Simulation summary

- Sc4Pt2Zn in R-3m, titanium atom occupying a scandium lattice site (Ti(Sc)) (11-fold site), 1 of 16 replaced: DFT-HSE06 electronic DOS in a window of about ±0.4 eV centered on the Fermi energy 0.517 states/eV per atom
- Ti2NbAl3(100) slab in Cmmm, 9.9 Å thick: DFT-HSE06 (remark: doubtful: it includes the strain energy of another functional's geometry) surface energy γ 1.87 J/m^2
- SrAuSn2 in Cmcm: DFT-r2SCAN (remark: doubtful) electronic DOS in a window of about ±0.2 eV centered on the Fermi energy 0.287 states/eV per atom
- M-YTaO4 in C2/c, palladium atom occupying a tantalum lattice site (Pd(Ta)), 1 of 4 replaced: HISS calculated largest E_g near the Fermi energy 2.026 eV, calculated energy of the lowest unoccupied state relative to the highest occupied state 1.471 eV, total magnetic moment per cell 1 μ_B, max. atomic spin moment m_s 0.300 μ_B [experiment: undoped YTaO4 (C2/c): optical gap = 5.0 eV (single crystal, absorption edge from Tauc plots of polarized transmittance)]
- MoIr2Co in I4/mmm: vdW-DF-cx electronic DOS in a window of about ±0.2 eV centered on the Fermi energy 0.991 states/eV per atom, avg. Fermi velocity v_F 3.525 10⁵ m/s, spin polarisation in the vicinity of the Fermi level -9.59 %, max. atomic spin moment m_s 0.971 μ_B
- Ti4C3N in Pm-3m, sulfur atom occupying a nitrogen lattice site (S(N)), 1 of 4 replaced: MACE-MPA-0 (machine-learned potential) ΔE_sub 1.53 eV
- In2Ga2AsSb3 in P3m1, selenium atom occupying an arsenic lattice site (Se(As)), 1 of 4 replaced: DFT-r2SCAN (remark: doubtful: the k-mesh, or the interpolation on it, may be too coarse) average of the 4 shortest interatomic distances from the doping site 2.772 angstrom
- ScTiCu4Al2 in Fddd, Hf substituting for Sc, 1 in 4: DFT-r2SCAN electronic DOS in a window of about ±0.4 eV centered on the Fermi energy 0.317 states/eV per atom
- BaSr2In3, (101) slab, approximately 8 Å thick, {310} in cubic notation, with thallium replacing the outermost indium: HSE12s (remark: doubtful) work function φ 2.90 eV
- TiSnPt2Se8 in P3m1, neutral tin on the platinum site (Sn(Pt)) (site 1 of 2), 36-atom supercell, referenced to the pure elements: r2SCAN+D3(BJ) defect formation enthalpy ΔH_f -0.06 eV
- BaSrMnO4 in I4mm: DFT-r2SCAN max. atomic spin moment m_s 2.579 μ_B
- Nb2Ru6B in Fm-3m, tantalum atom occupying a niobium lattice site (Ta(Nb)), 1 of 8 replaced: DFT-PBEsol ΔE_sub -0.20 eV
- MgLa2MnO6(11-20) slab in R-3, 8.2 Å thick: DFT-r2SCAN E_vac − E_VBM 6.00 eV
- YIr2GaSi in P4/nmm, (100) surface, 4.1 Å film: DFT-PBEsol calculated E_g 0.00 eV
- Bi4S3Se3 in Pmc21, (010) surface, 11.5 Å film: PET-OMAD-S (machine-learned potential) surface energy γ 0.29 J/m^2
- CaGa2SiN4 in I-42m: PET-OMat-S (machine-learned potential) Hill shear modulus 67.93 GPa, Young's modulus E in the Hill approximation 175.5 GPa, stiffness matrix element C11 273.1 GPa, stiffness matrix element C12 98.97 GPa, stiffness matrix element C13 123.9 GPa, stiffness matrix element C33 129.3 GPa